Computed values

At the GGA-PBEsol level, GaAlNBi (space group P3m1) (on the lattice of GaAlNSb) shows a density of states N(E) averaged over approximately EF ± 0.2 eV of 0.454 states/eV per atom and an average vF of 5.641 10⁵ m/s. At the r²SCAN level, TiB2 (space group R-3m) shows a ΔHf of -0.7 eV/atom. Measurements on TiB2 (P6/mmm) find a formation enthalpy of -76.14 kcal/mol (298 K, direct synthesis calorimetry). According to SCAN, ordered Ta₀.₅Nb₀.₅N (space group Imm2, no. 44) has an average electron effective mass of 0.47 m_e. At the SG4 level, MgHfBi (space group P4/nmm, no. 129) shows a mean atomic volume of 23 Å³ per atom. According to PBEsol0, SnSiO4 (space group P312) (-3% biaxial strain in the (0001) plane) has a calculated smallest valence-to-conduction band gap at the same k-point of 4.267 eV. At the HSE level, Li₂CuCl₃ (space group I4/mmm, no. 139) shows a calculated smallest valence-to-conduction band gap at the same k-point of 4.392 eV and a harmonic average of the effective mass of holes over crystal directions of 0.854 m_e. At the HSE level, Ag₂MnGeS₄ (space group I4̄, no. 82) (two-up, one-down spin sequence) shows a calculated band gap of 2.2 eV. According to PET-MAD-S 1.6 (machine-learned potential), AuCu3Sn4 (space group P-3m1) (-0.5% uniaxial strain along [11-20]) has a mean atomic volume of 20 Å³ per atom. At the SevenNet-0 (machine-learned potential) level, ordered LiGaSe₁.₅Te₀.₅ (space group C2, no. 5) (using the Li₂Ga₂S₃Te cell parameters) shows a Voigt–Reuss–Hill shear modulus of 10.41 GPa, a VRH Young's modulus of 29.32 GPa, a ν_VRH of 0.409, an aggregate compressional wave velocity VP of 3.765 km s⁻¹, an isotropic aggregate VS of 1.481 km s⁻¹ and a Debye temperature derived from elastic moduli of 176.6 K. According to mBJ, CsK₂MnSe₄ (space group I4̄2m, no. 121) has a largest local spin magnetic moment μ_spin of 1.936 μB. At the LDA level, MgAg₂Sn (space group P4/mmm, no. 123) shows a bulk modulus B0 of 90 GPa. At the HSE06+D3 level, C₆FCl₂N₃O₆ (space group C2, no. 5) (at 1.5 GPa) (remark: doubtful) shows a harmonic average of the effective mass of holes over crystal directions of 4.158 m_e. At the TASK level, CoPtBr₆ (space group C2/m, no. 12) (ferromagnetic configuration) shows a largest local spin magnetic moment μ_spin of 2.632 μB. According to PET-MAD-S 1.6 (machine-learned potential), Ba3GaAlSn2 (space group Imm2) (remark: without LO-TO splitting) has a highest-frequency Γ mode without LO–TO splitting of 308 1/cm. At the GGA-PBEsol level, ordered Hf₀.₅Zr₀.₂₅Ti₀.₂₅O₂ (space group I4̄2m, no. 121) shows a static k value of 57. At the r²SCAN level, WCo3 (space group Pm-3n) (spins ferromagnetic) shows a mean atomic volume of 12 Å³ per atom. When WCo3 (P63/mmc) is measured, the volume is 11.69 Å³/atom (diffraction). According to LDA, Ba₃SnO₄ (space group Pmm2, no. 25) (remark: doubtful: it includes the strain energy of another functional's geometry) has a ΔHf of -2.5 eV/atom. At the GLLB-SC level, BaCaHgP2 (space group Cmc21) shows an average electron effective mass of 0.21 m_e. At the GGA-PBEsol level, CoNi (space group Pmma) (at 10 GPa) shows a mean atomic volume of 10 Å³ per atom. According to PBEsol+DMFT, SrLaVO₄ (space group I4mm, no. 107) has a largest lasting magnetic moment of any d shell in the paramagnetic regime of 1.872 μB and a maximum instantaneous local moment of a d shell of 2.128 μB. At the MS-PBEl level, YCuO₃ (space group R3̄c, no. 167) (+1.6% biaxial strain parallel to (0001), zero out-of-plane strain) shows a density of states N(E) averaged over approximately EF ± 0.2 eV of 0.245 states/eV per atom. At the DD-RSH-CAM level, ordered Sn₀.₅Si₂.₅N₄ (space group Pm, no. 6) (shear strain of +4.5% between the [010] and [001] directions) shows a median energy of optical excitations of 12.02 eV. At the MS1 level, NbAuGa (space group P63/mmc) shows a ΔHf of -0.3 eV/atom. At the GGA-PBEsol level, chalcopyrite ZnSiAs2 (space group I-42d) (-3.6% biaxial strain in the (110) plane, other dimensions held) shows a calculated band gap of 0.6 eV. Experimentally, unstrained ZnSiAs2 (chalcopyrite, I-42d) has a band gap of 1.7 eV (298 K). According to HSE12s, Ag₇Cu (space group Fmmm, no. 69) has a mean atomic volume of 17 Å³ per atom. According to LAK, CsCdH₃ (space group Pm3̄m, no. 221) has a density of states N(E) averaged over approximately EF ± 0.2 eV of 0.043 states/eV per atom. According to PBEsol+DMFT, Fe₇Pt (space group I4/mmm, no. 139) has a largest lasting magnetic moment of any d shell in the paramagnetic regime of 2.072 μB and a maximum instantaneous local moment of a d shell of 2.516 μB. According to SG4, TiAu₄ (space group Pnma, no. 62) (under biaxial strain of +1.5% in the (001) plane) has a density of states N(E) averaged over approximately EF ± 0.4 eV of 0.461 states/eV per atom. At the GGA-PBEsol level, HfAl₂F₈ (space group C2/m, no. 12) shows a lowest zone-center optical phonon frequency (negative if imaginary) of 62.78 1/cm, a mean electronic dielectric constant ε∞ of 2.666 and a long-wavelength refractive index n∞ averaged over polarisation directions of 1.633. At the TASK level, Re₃S₂Se₂Te₂ (space group P3m1, no. 156) shows a calculated band gap of 0.0 eV. At the MACE-MPA-0+D3(BJ) (machine-learned potential) level, Lu₃NbO₇ (space group Pnma, no. 62) shows a ΔHf of -3.6 eV/atom. At the r²SCAN level, RuPtCu₂Al₂ (space group Fmm2, no. 42) shows a density of states N(E) averaged over approximately EF ± 0.2 eV of 0.484 states/eV per atom.